1. Nb2S3Se (#160): GFN1-xTB (tight binding) volume per atom 16.2 A^3/atom
2. InSbTe3, atomically thin sheet, under an in-plane biaxial strain of +1.5%: PBE strain energy Es 2.606 meV per atom, average in-plane stress (tensile positive) 1.012 N/m
3. tetragonal PbTiO3 (P4mm), +1.2% uniaxial strain along [001]: PBE strain energy Es 0.195 meV per atom, tension-positive uniaxial stress 0.359 GPa
4. InV2C (#194), +3% uniaxial deformation along [1-100], cell otherwise fixed: PBEsol average nearest-neighbor distance 2.245 Å, d_min(V–first shell) 2.025 Å, maximum first-shell bond length around vanadium 2.052 Å
5. Mo2SSe3 (#156): GFN1-xTB (tight binding) (remark: doubtful: it relaxed to a cell whose proportions differ from the given one's by over 8%) volume per atom 19.6 A^3/atom
6. K6O2BrI (#123): SevenNet-0 (machine-learned potential) C44 11.34 GPa
7. Al6MoTi (#123), [001] axis strained uniaxially by +1%: MACE-MPA-0 (machine-learned potential) strain energy Es 1.225 meV per atom, tension-positive uniaxial stress 2.594 GPa
8. SnTi2WS8 (#12): PBE E_f -0.83 eV atom⁻¹
9. Zn2CdS3 (#119), (001) plane strained biaxially by +2%, remaining dimensions unchanged: PBE average nearest-neighbor distance 2.434 Å, d_min(Zn–first shell) 2.405 Å, maximum first-shell bond length around zinc 2.410 Å
10. MoWO6 (#4): SevenNet-l3i5 (machine-learned potential) volume per atom 14.5 A^3/atom
11. Pd2KO3 (#166), under biaxial strain of -1% in the (0001) plane: PBE a-axis lattice constant 6.167 Å, c-axis lattice parameter 18.68 Å, ρ_calc 4.858 g/cm³, average nearest-neighbor distance 2.159 Å, d_min(K–first shell) 2.690 Å, maximum first-shell bond length around potassium 2.800 Å; vs experiment: unstrained Pd2KO3 (R-3m): a = 6.073, c = 18.777 Å (powder X-ray diffraction)
12. MoSnTeO8 (#156): HSE06@PBE calculated direct band gap 3.211 eV
13. Al2YScO6 (#164), under 10 GPa pressure: PBEsol mh* (harmonic average over directions) 1.136 mₑ
14. HfLaN2 (#123): PBEsol DOS within ~0.2 eV of EF 0.258 states/eV per atom, mean carrier speed at the Fermi energy 7.667 10⁵ m/s
15. SiSSe (#156): PBE+D3(BJ) ρ_calc 3.992 g/cm³, average nearest-neighbor distance 2.371 Å, a-axis lattice constant 3.371 Å, c-axis lattice parameter 5.878 Å, average distance from the Si site to its 6 nearest neighbors 2.386 Å; vs experiment: SiSSe (phase not stated): density = 2.67 g/cm³ (orthorhombic, shock-synthesised, X-ray density)
16. CuCs2F6 (#225), [111] axis strained uniaxially by -3%: PBE magnetic moment per atom 0.11 μ_B/atom